First-principles data

Q: What does DFT (PBEsol) give for ordered SnS0.5Se0.5 (space group R-3m)?
A: The enthalpy of formation is -0.4 eV atom⁻¹.

Q: What does rVV10 give for cubic indium mononitride?
A: The enthalpy of formation is 0.0 eV atom⁻¹.
Measurements on InN (P63mc) find a formation enthalpy of -4.1 kcal/mol (298.15 K).

Task: estimate the SevenNet-0 (machine-learned potential) result for Sr2HfSnO6 (space group I4/m).
Answer: enthalpy of formation -2.9 eV atom⁻¹

Q: What does DFT (PBEsol) give for AuAg2Sn (space group Fm-3m)?
A: The enthalpy of formation is 0.0 eV atom⁻¹.

Task: estimate the MACE-MPA-0 (machine-learned potential) result for Na6SiSe (space group P-6m2).
Answer: enthalpy of formation -0.3 eV atom⁻¹

Task: estimate the optB86b-vdW result for SiGe (space group P63/mmc).
Answer: enthalpy of formation 0.4 eV atom⁻¹

Q: What does DFT (r2SCAN) give for In3Al2As5 (space group Imm2)?
A: The enthalpy of formation is -0.5 eV atom⁻¹.

Q: What does DFT (PBE) give for δ2-molybdenum mononitride?
A: The enthalpy of formation is -0.5 eV atom⁻¹.
When MoN (phase not stated) is measured, the formation enthalpy is -17 kcal/mol.

Task: estimate the DFT (PBEsol) result for Ag3Sb (space group P-6m2).
Answer: enthalpy of formation 0.1 eV atom⁻¹
Experimentally, Ag3Sb (Pmm2) has a formation enthalpy of 1.13 kJ/mol (powder, EMF of galvanic cells against temperature).

Q: What does MACE-MPA-0 (machine-learned potential) give for ZrTaN2 (space group P-6m2)?
A: The enthalpy of formation is -1.4 eV atom⁻¹.

Q: What does PBE+D3(BJ) give for SnGe3Si2N8 (space group Pm)?
A: The enthalpy of formation is -0.3 eV atom⁻¹.

Task: estimate the DFT (LDA) result for W3TiS6Se2 (space group P3m1) (remark: doubtful: it includes the strain energy of another functional's geometry).
Answer: enthalpy of formation -1.0 eV atom⁻¹

Q: What does PET-OMAD-S (machine-learned potential) give for InAl2Sb3 (space group P3m1)?
A: The enthalpy of formation is -0.1 eV atom⁻¹.

Q: What does DFT (LDA) give for ZnGe2HfO5 (space group P3m1) (remark: doubtful: it includes the strain energy of another functional's geometry)?
A: The enthalpy of formation is -1.9 eV atom⁻¹.

Task: estimate the PET-OMat-S (machine-learned potential) result for NbSi5C6 (space group P3m1).
Answer: enthalpy of formation -0.1 eV atom⁻¹

Q: What does revTPSS give for strontium aluminum niobate (space group I4/m)?
A: The enthalpy of formation is -3.0 eV atom⁻¹.